First-principles data

(110) CsCl-type FeAl surface, 8.3 Å thick film by r2SCAN meta-GGA -> density of states within about 0.2 eV of the Fermi energy 0.625 states/eV per atom, spin polarisation near the Fermi level -36.19 %, largest local magnetic moment (spin contribution) 2.554 μ_B
In6Se5S [#8], sheet, 2 ML by PBE+D3(BJ) -> energy of cleavage 0.32 J/m2
(001) B1 CdO surface, 20.9 Å thick film by MACE-MPA-0 (machine-learned potential) -> surface formation energy 0.51 J/m2; vs experiment: CdO (Fm-3m): mean surface energy = 0.5 J/m² (rough surface enthalpy from heat of dissolution of powder, heat of solution calorimetry)
hexagonal ZnS by DFT-LDA -> calculated direct gap Eg,dir 2.033 eV; vs experiment: band gap = 3.91 eV (2H, 2 K, gap at Gamma)
TiCo [#166] by PET-OMat-S (machine-learned potential) -> E_f -0.35 eV atom⁻¹; vs experiment: TiCo (Pm-3m): formation enthalpy = -82.6 kJ/mol (298 K, direct synthesis calorimetry)
(001) SrZrO3 surface [#62], 5.8 Å thick film by DFT (PBEsol) -> CBM depth below vacuum 1.98 eV
Fe3CoNi2 [C2/m], (010) surface, 5.4 Å film by SevenNet-0 (machine-learned potential) -> surface formation energy 2.07 J/m2
Y2TaNbO8 [C2], neutral Y vacancy (site 1 of 2), 24-atom cell by r2SCAN meta-GGA -> mean outward relaxation of the nearest neighbours around the defect 0.163 angstrom, greatest distance moved by any host atom 0.317 angstrom